Simulation summary

La2 O3 [P3̄m1, No. 164], neutral vacant O site (6-fold site), 30-atom simulation cell, -1% equibiaxial strain parallel to (0001); HSE06; calculated largest E_g near the Fermi energy 3.751 eV; calculated energy gap between occupied and unoccupied states 1.317 eV; vs experiment: undoped La2 O3 (P-3m1): band gap = 5.4 eV (single crystal, optical absorption edge)
MgCd2Zn2Te5 [Imm2]; PBEsol (remark: without LO-TO splitting); maximum zone-center phonon frequency (no LO-TO splitting) 283 1/cm
macedonite (PbTiO₃), substitutional Bi impurity at the Pb site, 25% Bi-doped; PBEsol; cell length a 3.906 Å; c-axis lattice parameter 4.105 Å; average bond length at the dopant site (8 nearest neighbors) 2.552 Å; volume change per atom -0.481 %
LaIr3B2 [P6/mmm], Ba substituting for La, 25% Ba; r2SCAN; density of states N(E) averaged over approximately E_F ± 0.4 eV 0.251 states/eV per atom
Ge1 Si1 [I4̄m2, No. 119], (100) surface plane, slab thickness 7.8 Å, H-passivated; PBE0@PBE; calculated band gap 2.46 eV; vs experiment: Si0.5Ge0.5 (alloy, amorphous): optical gap = 1.45 eV (film, hydrogenated a-Si,Ge:H, about 50 at.% Ge, glow discharge, Tauc plot)
Pd1 Se1 Te1 [P3m1, No. 156], (112̄0) surface plane, thickness t = 9.7 Å; PBEsol; workfunction 4.63 eV
Mo1 Te4 W1 [P2₁/m, No. 11], neutral O interstitial, 24-atom supercell, referenced to the pure elements; PBEsol (remark: doubtful: it includes the strain energy of another functional's geometry); ΔE_f -0.59 eV
B1 Co1 [Pnma, No. 62], (001) surface plane, thickness t = 5.8 Å; MACE-MPA-0 (machine-learned potential); E_surf 2.54 J m⁻²
Pd1 Pt1 S2 Te2 [Pm, No. 6], substitutional Br impurity at the S site (next to 2 Pd and 1 Pt), sublattice concentration 1/8; rev-vdW-DF2; density of states N(E) averaged over approximately E_F ± 0.4 eV 0.409 states/eV per atom
chalcopyrite MgSiN₂ [I4̄2d, No. 122], (110) surface plane, thickness t = 8.2 Å; PBEsol; calculated band gap 2.52 eV; vs experiment: bulk MgSiN2 (wurtzite-type superstructure, orthorhombic, Pna21): band gap = 5.6 eV (powder, X-ray absorption and emission spectroscopy)
Bi1 K1 Pb1 [Imma, No. 74]; PBEsol (remark: doubtful: the k-mesh, or the interpolation on it, may be too coarse); formation energy -0.29 eV/atom
In4 S5 Se1 [C2, No. 5], (100) surface plane, thickness t = 9.7 Å; SevenNet-l3i5 (machine-learned potential); E_surf 0.24 J m⁻²
In2 N3 Sc1 [Cmc2₁, No. 36]; PBE; formation energy -0.49 eV/atom
Ge2 La1 Pd2 [I4/mmm, No. 139], (100) surface plane, thickness t = 6.5 Å; r2SCAN; workfunction 3.93 eV
Ga6 N5 P1 [P31m, No. 157]; PBEsol; volume per atom 12.6 A^3/atom
I1 In1 [Cmcm, No. 63], (010) surface plane, thickness t = 12.4 Å; SCAN (remark: doubtful: it includes the strain energy of another functional's geometry); E_surf 0.10 J m⁻²